First-principles data

| Compound | Symmetry | Case | Functional | Result | expt. |
|---|---|---|---|---|---|
| rhombohedral InAlSb<sub>2</sub> | #160 | - | SCAN | hole effective mass (harmonic mean over directions) 0.089 m_e | - |
| B2 TiRu | - | - | r2SCAN meta-GGA | heat of formation -0.85 eV atom⁻¹ | formation enthalpy -154 kJ/mol, or -0.7981 eV/atom (calorimetry) |
| tetragonal SiTeH<sub>2</sub> | #123 | - | rev-vdW-DF2 | softest optical mode frequency at q = 0 (negative if unstable) 39.39 cm⁻¹ | - |
| willemite-II silicon nitride | #220 | - | PBE0 | calculated bandgap 6.28 eV | Si3N4 (amorphous): band gap 5.0 eV (298 K) |
| SrCaRu2O6 | I-42m | -3% uniaxial strain along [110] | PET-OMat-S (machine-learned potential) | E<sub>strained</sub> − E<sub>unstrained</sub> 8.733 meV atom⁻¹; uniaxial tensile stress (negative in compression) -7.676 GPa | - |
| tetragonal GaAlNAs | #119 | - | r2SCAN meta-GGA | near-Fermi-level density of states (DOS, window half-width ≈ 0.4 eV) 0.095 states/eV per atom | - |
| cubic SnSiO<sub>4</sub> | #216 | cell parameters taken from TiSiO<sub>4</sub> | DFT-LDA | calculated bandgap 3.88 eV | - |
| rhombohedral barium carbonate | #160 | - | MACE-MPA-0 (machine-learned potential) | V/N 16.1 Å³ per atom | BaCO3 (Pnma): volume 15.19 Å³/atom (diffraction) |